DFT results

LDA predicts that a sheet of MoReS4 (space group Cc) (1 layer) has a work function of 4.57 eV.
PBE gives a Cu-for-Zn substitution (CuZn) in MgZnSe<sub>2</sub> (space group R-3m) (1 in 7) a substitutional energy of 1.23 eV.
SCAN predicts that neutral interstitial Ga (Ga<sub>i</sub>) in gallium(III) phosphide (space group R-3m) (28-atom cell) has a calculated largest E<sub>g</sub> near the Fermi energy of 0.737 eV and a calculated highest occupied to lowest unoccupied eigenvalue gap of 0.000 eV. Measurements on undoped GaP (zincblende, F-43m) find a band gap of 2.2 eV (300 K).
AM05 predicts that a Ni-for-Li substitution (NiLi) in lithium hydride (space group Fm-3m) (12.5% Ni) (remark: doubtful: the moment doesn't fit the electron count, so bands are partly filled on this k-mesh) has a net spin magnetisation per cell of 0.632 μ_B and a largest local magnetic moment (spin contribution) of 0.410 μ_B.
PBEsol predicts that the neutral N vacancy (VN) (site 2 of 2) in beta-silicon nitride (28-atom cell) has a calculated highest occupied to lowest unoccupied eigenvalue gap of 0.000 eV.
HSEsol predicts that the neutral Ge vacancy (VGe) (next to 3 Ge and 1 Si) in Ge<sub>2</sub>Si (space group C2/m) (under +0.5% of biaxial strain in the (001) plane ({311} on the underlying cubic axes), 36-atom cell) has a largest local magnetic moment (spin contribution) of 0.161 μ_B.
HSE06@PBE predicts that a nanosheet of α-germanium monoselenide (space group Pnma) (2 layers) has a calculated lowest direct band-gap energy E<sub>dir</sub> of 1.480 eV. In experiments on GeSe (Pnma), the smallest direct gap is 1.52 eV (nanostructure, 4 layers, diffuse reflectance).
SevenNet-0+D3(BJ) (machine-learned potential) gives the (1 1 0) face of Cs<sub>2</sub>TiCl<sub>4</sub>Br<sub>2</sub> (space group Imm2) (6.0 Å film) a surface energy γ of 0.13 J m⁻².
PBE predicts that a Ti-for-vanadium substitution (Ti<sub>V</sub>) in trisodium vanadate (space group I-42m) (1 in 4) has a net spin magnetisation per cell of 1 μ_B and a largest local magnetic moment (spin contribution) of 0.193 μ_B.
PBEsol gives the (001) surface of bcc Fe (space group Im-3m) (9.9 Å film) a work function of 3.96 eV. Experiment gives it a work function of 4.4 eV ((001) face, approximate value).
PBEsol gives a C-for-N substitution (CN) (4-fold site) in magnesium silicon nitride (space group R3m) (7.14% C) a unit-cell parameter a of 3.074 Å, a c of 16.06 Å, a mean distance between the dopant and the closest atom of 1.723 Å and a volumetric strain based on volume per atom of 0.903 %.
LDA gives a nanosheet of Hf<sub>3</sub>TiS<sub>8</sub> (space group P2/m) (1 layer) an ionization potential of 6.30 eV.
WC predicts that the (100) surface of MgTaNbO6 (space group P-421m) (9.5 Å film) has an ionization potential of 7.77 eV.
GLLB-SC predicts that LiMgAs (space group F-43m) has a calculated bandgap energy of 2.63 eV.
HSE06@PBE predicts that ZrGeTe<sub>4</sub> (space group Cmc2<sub>1</sub>) has a calculated lowest direct band-gap energy E<sub>dir</sub> of 0.984 eV.
PBEsol gives hexagonal Pd<sub>2</sub>Ge a volume of 14.7 Å3/atom.
rev-vdW-DF2 predicts that neutral interstitial Si (Si<sub>i</sub>) in PtPdSi<sub>2</sub> (space group Pmn2<sub>1</sub>) (32-atom cell, from the pure elements) (remark: doubtful: it includes the strain energy of another functional's geometry) has an energy of formation of 3.94 eV.
B3LYP predicts that Ag<sub>4</sub>Br<sub>3</sub>Cl (space group Pm-3m) has a calculated bandgap energy of 2.34 eV.
r2SCAN+rVV10 predicts that a neutral Sb vacancy (site 2 of 3) in GeBiSb3Te7 (space group P3m1) (36-atom cell, from the pure elements) has an energy of formation of 1.49 eV.
PET-MAD-S 1.6+D3(BJ) (machine-learned potential) predicts that Al6Ga2P7N (space group Cm) has a volume of 18.8 Å3/atom.
r2SCAN gives Si<sub>3</sub>Ge<sub>3</sub>N<sub>8</sub> (space group Pm) a formation energy from the elements of -0.71 eV per atom.
HSE06@PBE predicts that the (11-20) face of zinc silicon nitride (space group R3m) (4.6 Å film) has an ionization potential of 6.55 eV.
r2SCAN predicts that the neutral Ta vacancy (VTa) (site 2 of 3) in TiTa<sub>3</sub>Al<sub>2</sub>C<sub>2</sub> (space group P3m1) (32-atom cell, from the pure elements) (remark: doubtful) has an energy of formation of 3.72 eV.
PBE+D3(BJ) predicts that a nanosheet of SnSSe (space group P2<sub>1</sub>/m) (3 layers) has an ionization potential of 5.99 eV.
PBE predicts that a K-for-Ag substitution (KAg) in LiAgCl<sub>2</sub> (space group I4<sub>1</sub>/amd) (1 in 8) has a calculated largest E<sub>g</sub> near the Fermi energy of 1.938 eV and a calculated highest occupied to lowest unoccupied eigenvalue gap of 1.938 eV.
SevenNet-l3i5 (machine-learned potential) gives a neutral Pd-on-Zn antisite (PdZn) in Ti<sub>2</sub>PdZn (space group P4/mmm) (under +2% of biaxial strain in the (001) plane, 32-atom cell, from the pure elements) an energy of formation of -0.58 eV.
PBE predicts that the (110) surface of FeCo3B2 (space group Fmm2) (3.6 Å film) has a surface energy γ of 2.48 J m⁻².
PBE predicts that PdPtS<sub>2</sub> (space group Pmm2) has a calculated bandgap energy of 0.00 eV.
r2SCAN gives a Zn-for-Cu substitution (ZnCu) in LiBeIrCu (space group F-43m) (1 in 8) an electronic density of states near the Fermi level (within about 0.4 eV) of 0.233 states/eV per atom.
LDA predicts that SrHfBi<sub>2</sub>Sb<sub>4</sub> (space group P4/mmm) has a volume of 26.9 Å3/atom.
PBE gives Na<sub>2</sub>BrF (space group P4/mmm) a Debye temperature derived from elastic moduli of 274.5 K.
GFN1-xTB (tight binding) gives the neutral W vacancy (VW) in NbW<sub>2</sub>MoS<sub>8</sub> (space group P-6m2) (36-atom cell) an electronic density of states near the Fermi level (within about 0.4 eV) of 0.298 states/eV per atom.